{"formula": "cubic perovskite SrFeO3", "sg": "Pm-3m", "case": "-1.5% biaxial strain in the (110) plane", "xc": "r²SCAN+rVV10", "computed band gap [eV]": 0.00, "lab value": "SrFeO3 (Pm-3m): band gap 0.0 eV (film, ellipsometry)"}
{"formula": "MgWRu₂", "sg": "P4/mmm, #123", "xc": "r2SCAN meta-GGA", "resistivity–mean free path product in the basal plane [10⁻¹⁶ Ω m²]": 14.56, "ρ0 × λ (∥ c) [10⁻¹⁶ Ω m²]": 50.11}
{"formula": "Cu₇Ge", "sg": "Fm-3m, #225", "xc": "WC", "remark": "doubtful: the k-mesh, or the interpolation on it, may be too coarse", "density of states within about 0.2 eV of the Fermi energy [states/eV per atom]": 0.271}
{"formula": "TaPd₂", "sg": "Immm, #71", "xc": "SCAN+rVV10", "remark": "doubtful: it includes the strain energy of another functional's geometry", "formation energy per atom [eV per atom]": -0.49}
{"formula": "AuCd5", "sg": "P-62m", "xc": "PET-OMat-S (machine-learned potential)", "remark": "doubtful: it relaxed to a cell whose proportions differ from the given one's by over 8%", "cell volume per atom [Å³ per atom]": 21.5}
{"formula": "Ag2LuGaSe2Te2", "sg": "C2", "xc": "HSE06 hybrid DFT", "computed band gap [eV]": 1.71}
{"formula": "TaW₅", "sg": "Cmmm, #65", "case": "pressurized to 1.5 GPa", "xc": "HSE06 hybrid DFT", "density of states within about 0.2 eV of the Fermi energy [states/eV per atom]": 0.261}
{"formula": "Sn₃TiS₂Se₃", "sg": "P3m1, #156", "xc": "HSE06 hybrid DFT", "density of states within about 0.2 eV of the Fermi energy [states/eV per atom]": 0.179}
{"formula": "CdRhNiSn", "sg": "F-43m, #216", "xc": "HSE06 hybrid DFT", "density of states within about 0.2 eV of the Fermi energy [states/eV per atom]": 0.443, "average electron speed at the Fermi level [10⁵ m/s]": 7.837, "C11 [GPa]": 150.4, "C12 [GPa]": 153.7, "C44 [GPa]": 59.28}
{"formula": "Sc₂ZnGeO₆", "sg": "R3, #146", "case": "[11-20]–[1-100] shear strain: +3.6%", "xc": "DFT (PBEsol)", "energy relative to the unstrained structure [meV per atom]": 3.071, "shear stress τ [GPa]": 2.520}
{"formula": "La3CuGa2", "sg": "P4/mmm", "xc": "DFT (PBEsol)", "cell volume per atom [Å³ per atom]": 24.7}
{"formula": "BaSr2In", "sg": "I4/mmm", "xc": "r2SCAN meta-GGA", "density [g/cc]": 3.740, "mean nearest-neighbour distance [Å]": 3.737, "lattice parameter a [Å]": 5.984, "c-axis lattice parameter [Å]": 21.20, "mean In-site bond distance (CN = 8) [Å]": 3.578}